* YIrI (P-3m1): r2SCAN+rVV10 volume per atom 29.2 Å3/atom
* CsLu2AuO4 (P-6m2): HSE06 volume per atom 16.8 Å3/atom
* NaSr2GdTe4 (R-3m): r2SCAN volume per atom 35.8 Å3/atom
* SrAgAs (P-6m2): r2SCAN volume per atom 25.3 Å3/atom; vs measured: SrAgAs (P63/mmc): volume = 24.55 Å³/atom (diffraction)